DFT results

According to r2SCAN, cubic SrTiO3 in Pm-3m (at 4 GPa) has a calculated minimum direct band gap of 2.630 eV. In experiments on SrTiO3 (cubic perovskite, Pm-3m) at ambient pressure, the smallest direct gap is 3.77 eV (single crystal, 300 K, spectroscopic ellipsometry).
At the GW (G0W0@PBEsol) level, ordered Ga₀.₅Al₀.₅N in Pmn2₁, no. 31 (at 2 GPa) shows a calculated minimum direct band gap of 4.469 eV.
At the PBEsol level, WSSe in P-3m1, no. 164 (+2% biaxial strain in the (0001) plane) (remark: doubtful: the gap is so narrow that the bands may be crossed or inverted) shows a calculated minimum direct band gap of 0.907 eV. Measurements on WSSe (alloy, P63/mmc) find an optical gap of 1.77 eV (1 layer, micro-photoluminescence peak).
According to PBE+D3(BJ), ordered W₀.₅Mo₀.₅S₁.₅Se₀.₅ in P3m1, no. 156 (+0.8% biaxial strain in the (0001) plane) has a calculated minimum direct band gap of 0.740 eV.
At the PBE level, TiSi₄C₅ in R3m, no. 160 (-1% biaxial strain in the (0001) plane) shows a calculated minimum direct band gap of 1.410 eV.
According to PBEsol, AuAgS in Cmcm, no. 63 (+1.5% biaxial strain in the (001) plane, other dimensions held) has a calculated minimum direct band gap of 0.435 eV.
According to LDA, ordered MoS₁.₅Se₀.₅ in P3m1, no. 156 (+3% biaxial strain in the (0001) plane, other dimensions held) has a calculated minimum direct band gap of 1.073 eV.
At the HSE06 level, Cu2HgSiS4 in I-4 shows a calculated minimum direct band gap of 1.848 eV.
According to LDA, SnHfO₄ in P-4m2, no. 115 has a calculated minimum direct band gap of 1.979 eV.
At the HSE06 level, a free-standing 2D crystal of MoSSe shows a calculated minimum direct band gap of 2.193 eV.
According to SCAN, Pb5S2Se2Te in I-4m2 has a calculated minimum direct band gap of 0.655 eV.
According to PBE+D3, Ga8Se7S in P3m1 has a calculated minimum direct band gap of 0.896 eV.
According to PBE, ordered Ba₀.₅Sr₀.₅ZrO₃ in P4/mmm, no. 123 has a calculated minimum direct band gap of 3.480 eV.
At the PBE level, AgCuAu₂Na₁₂O₈ in Amm2, no. 38 shows a calculated minimum direct band gap of 1.451 eV.
At the HSE06 level, WTiLi₂O₆ in R3, no. 146 (+2.4% uniaxial strain along [0001], other dimensions held) shows a calculated minimum direct band gap of 4.305 eV.
According to HSE06, ordered GeS₀.₂₅Se₀.₅Te₀.₂₅ in Pm, no. 6 (+4.5% uniaxial strain along [001], other dimensions held) has a calculated minimum direct band gap of 1.156 eV.
At the PBEsol level, cuprite Cu₂O shows a calculated minimum direct band gap of 0.599 eV. When it is measured, the band gap is 2.1 eV (298 K).
According to HSE06@PBE, SnC in P6₃mc, no. 186 has a calculated minimum direct band gap of 1.771 eV.
According to WC, AuK₂Cl₃ in P-3m1, no. 164 has a calculated minimum direct band gap of 1.312 eV.
At the HSE06@PBE level, a free-standing 2D crystal of In₆Se₅S shows a calculated minimum direct band gap of 2.226 eV.
At the r2SCAN level, GeSi₂N₄ in Pm, no. 6 (-3% uniaxial strain along [001]) shows a calculated minimum direct band gap of 4.201 eV.
At the GFN1-xTB (tight binding) level, SiGe in Pmna shows a calculated minimum direct band gap of 0.363 eV.
At the HSE06+D3(BJ) level, perovskite SrTaNO2 in I4/mcm (+4.5% biaxial strain in the (100) plane, other dimensions held) shows a calculated minimum direct band gap of 1.851 eV. When unstrained SrTaNO2 (perovskite, I4/mcm) is measured, the optical gap is 2.1 eV (powder, from absorption onset wavelength, diffuse reflectance).
According to PBE+D3(BJ), ordered W₀.₅Mo₀.₅S₁.₂₅Se₀.₇₅ in Cm, no. 8 (+4.5% shear strain between [001] and [010]) has a calculated minimum direct band gap of 1.347 eV.